Computed values

Formula & Space group & Functional & V/N [Å³ per atom] & lab value \\
\hline
L12 ZrPt$_3$ & Pm$\bar{3}$m & DFT (PBE) & 16.6 & volume 15.88 Å³/atom (diffraction) \\
FeV$_3$O$_9$ & P6$_3$/m & r²SCAN+U & 18.5 & - \\